DFT results

According to DSH, In2Sb2S3Se3 [R3m] has a theoretical smallest direct gap of 1.460 eV.
In experiments on GeSe2 (phase not stated), the formation enthalpy is -93.2 kJ/mol (298.15 K). According to DFT-HSE06, germanium diselenide (GeSe2) [P3_121, no. 152] has an energy of formation of -0.21 eV per atom.
According to HSE03+SOC, Na2HgBr2I2 [P1, no. 1] (using the Ag2HgBr2I2 cell parameters) has a theoretical band gap of 2.82 eV.
When unstrained TaRh3 (Pm-3m) is measured, the volume is 14.38 Å³/atom (diffraction). At the DFT-PBEsol level, L12 TaRh3 [Pm-3m, no. 221] (uniaxial [001] strain of -1.2%) shows a volume of 14.2 Å³ per atom.